First-principles data

DFT (PBEsol) run on CsAlSe₃ (Cc), biaxially strained by +1.6% in the (001) plane finished: lowest zone-center optical phonon frequency (negative if imaginary) = 19.95 cm-1
DFT (PBEsol) run on InAlPSb (R3m) finished: density of electronic states g(E) within roughly 0.2 eV on either side of the Fermi level = 0.077 states/eV per atom
HSE03 run on chalcopyrite CdGeAs₂ (I4̄2d) finished: computed E_gap = 0.27 eV; vs experimental value: band gap 0.53 eV
DSH run on MoTe2 (P63mc) finished: computed Eg^dir = 1.451 eV; vs experimental value: MoTe2 (P63/mmc): smallest direct gap 1.06 eV (spectroscopic ellipsometry)